hexagonal Ta$_{3}$VN$_{4}$ [P$\bar{6}$m2] was studied in PET-OMAD-S (machine-learned potential), where its shear modulus (Hill average) equals 207.5 GPa, its Young's modulus (Hill average) equals 510.5 GPa, its elastic constant C11 equals 577.0 GPa, its elastic constant C12 equals 174.0 GPa, its elastic constant C13 equals 152.6 GPa and its elastic constant C33 equals 733.5 GPa.

Within PBEsol, O3-CoNaO$_{2}$ is found to have a lattice constant a of 2.888 Å, a lattice constant c of 15.43 Å, a density of 5.092 g/cm³ and a mean distance to the nearest neighbour of 2.023 Å. Experimentally, it has a = 2.88, c = 15.58 Å (rhombohedral, ABCABC oxygen packing, powder).

Within PBEsol, trigonal PtRb$_{2}$Si$_{2}$ [P$\bar{3}$m1] is found to have a lowest optical phonon at the zone centre (negative if imaginary) of 15.14 cm⁻¹.

Within PBE, HInO2 [Pmn21] is found to have an electron effective mass of 0.24 electron masses.

Within PBE, C15 Zn$_{2}$Zr [Fd$\bar{3}$m] (-2% uniaxial strain parallel to [001]) is found to have a theoretical band gap of 0.00 eV. In experiments on unstrained Zn2Zr (Fd-3m), the band gap is 0 eV (a metal, no gap).

Within PBEsol, Ir (P = 8 GPa) is found to have a bulk modulus of 430 GPa. Experimentally, Ir (fcc, Fm-3m) at ambient pressure has a bulk modulus of 383 GPa (powder, 300 K, diamond-anvil cell x-ray diffraction).

Within AM05, ZnSe (under biaxial strain of -0.75% in the (001) plane) is found to have a volume of 23.0 Å³ per atom. When unstrained ZnSe (F-43m) is measured, the volume is 22.76 Å³/atom (diffraction).

Within PBEsol, trigonal TaWN$_{2}$ [P3m1] (same cell size and shape as WMoN$_{2}$) is found to have a resistivity times mean free path, ρλ (in the basal plane) of 9.013 10⁻¹⁶ Ω m² and a resistivity times mean free path, ρλ (along c) of 11.00 10⁻¹⁶ Ω m².

Within AM05, tetragonal rutile SnO$_{2}$ is found to have a volume of 12.6 Å³ per atom. In experiments on SnO2 (P42/mnm), the volume is 11.92 Å³/atom (diffraction).

Within RPBE, tetragonal CdAs$_{2}$ [I4$_{1}$22] (-2.4% biaxial (001) strain at constant perpendicular cell length) is found to have an energy relative to the unstrained cell of 8.924 meV/atom and a mean in-plane stress, positive in tension of -1.758 GPa.

CaAl2Si2-type BaCd2As2 [P-3m1] (on the lattice of BaMg2As2) was studied in HSE06@PBE, where its theoretical band gap equals 0.97 eV. Experiment gives unstrained BaCd2As2 (CaAl2Si2-type trigonal, P-3m1) a band gap of 0.4 eV (ceramic, four-probe electrical resistivity versus temperature).

Within r²SCAN, MoRuCo2 [P4/mmm] (on the lattice of TaRuCo2) is found to have a theoretical band gap of 0.00 eV.

sulvanite NbCu$_{3}$Se$_{4}$ was studied in PBEsol, where its static dielectric constant equals 8.1.

rock-salt ZrN [Fm-3m] was studied in r²SCAN, where its phonon-limited resistivity at 300 K equals 14.7 μΩ cm. Measurements on ZrN (Fm-3m) find a resistivity of 20 μΩ cm (cubic, 293 K).

cubic Ca$_{2}$Ge was studied in PBEsol, where its bulk modulus equals 37 GPa.

Within PBEsol, rock-salt TaC [Fm$\bar{3}$m] is found to have a density of states within about 0.4 eV of the Fermi level of 0.310 states/eV per atom, a Drude plasma energy (mean over directions) of 8.287 eV and a resistivity times mean free path, ρλ (mean over directions) of 6.964 10⁻¹⁶ Ω m². When it is measured, the plasma energy is 7.9 eV (fit to optical phase data).